Computed values

## zincblende CdSe (F4̄3m)
HSE06+D3(BJ) results
V/N: 28 Å³ per atom
measured: CdSe (P63mc): volume 28.05 Å³/atom (diffraction)

## Ga₃Sn₂ (R3̄m)
HSE06 results
V/N: 23 Å³ per atom

## BO₃Rh (R3̄c)
r²SCAN results
V/N: 9 Å³ per atom

## CGaLaScY (Pmmm), (001) biaxial strain, ε = -0.8%
r²SCAN results
V/N: 23 Å³ per atom

## Ag₂Al₂S₃Te (C2), uniaxial [001] strain of +1.6%
PBEsol results
V/N: 23 Å³ per atom

## AlAsCsH (P3m1)
HSE06 results
V/N: 25 Å³ per atom

## Cr₅Fe (Cmmm)
r²SCAN results
remark: doubtful: two programs disagree under PBEsol
V/N: 13 Å³ per atom

## B₄TaV (Pmma)
HSE12s results
V/N: 8 Å³ per atom